First-principles data

RS-DDH gives Be2SSe [I-42d, #122] (+1.6% axial strain in the [100] direction) a calculated electronic band gap of 3.87 eV. As measured, unstrained WS2 (3R, R3m) has an optical gap of 2.07 eV. DFT-LDA gives 3R-WS2 [R3m, #160] (biaxially strained by +1.2% in the (0001) plane) a calculated electronic band gap of 0.91 eV. GW (G0W0 from r2SCAN) gives Ca2Ba2SiGeTe8 [Pm, #6] a calculated electronic band gap of 1.60 eV. HSE gives LiK2Sb [F-43m, #216] a calculated electronic band gap of 1.66 eV. When unstrained NbGe2 (P6222) is measured, the band gap is 0 eV (a metal, no gap). GGA-PBEsol gives NbGe2 [I4/mmm, #139] (lattice parameters set to WGe2 values) a calculated electronic band gap of 0.00 eV. Experiment gives Mo0.5W0.5Se2 (monolayer, P63/mmc) an optical gap of 1.57 eV (monolayer, 300 K, photoluminescence). HSE06+D3(BJ) gives WMoSe4 [P-6m2, #187] a calculated electronic band gap of 1.15 eV. HSE predicts that PbZn3STe3 [R3m] (on the lattice of HgZn3STe3) has a calculated electronic band gap of 1.21 eV. GGA-PBEsol gives Pt4RuIrSc6 [C2/m, #12] a calculated electronic band gap of 0.00 eV. PBEsol+SOC gives CoCu5 [P4/mmm] (+2.25% uniaxial strain along [001]) a calculated electronic band gap of 0.00 eV. HISS gives AgTi3 [Pm-3n, #223] (biaxially strained by -3% in the (001) plane) a calculated electronic band gap of 0.00 eV. r2SCAN+D3(BJ) predicts that TlLi2PO4 [I-42m, #121] has a calculated electronic band gap of 3.83 eV. HSE predicts that Ti6CSb2 [P-62m, #189] has a calculated electronic band gap of 0.00 eV. HSE predicts that Mg3STe2 [P-3m1, #164] (biaxially strained by +1% in the (10-10) plane) has a calculated electronic band gap of 0.99 eV. HISS predicts that HgCuNaSiS4 [I-4, #82] has a calculated electronic band gap of 2.44 eV. r2SCAN+D3(BJ)-ATM gives Rb4I3BrF4 [Amm2] (+1.5% uniaxial strain along [001]) a calculated electronic band gap of 1.74 eV. HISS predicts that Mg2C3 [C2/m, #12] (biaxially strained by +3% in the (100) plane, cell otherwise fixed) has a calculated electronic band gap of 2.25 eV.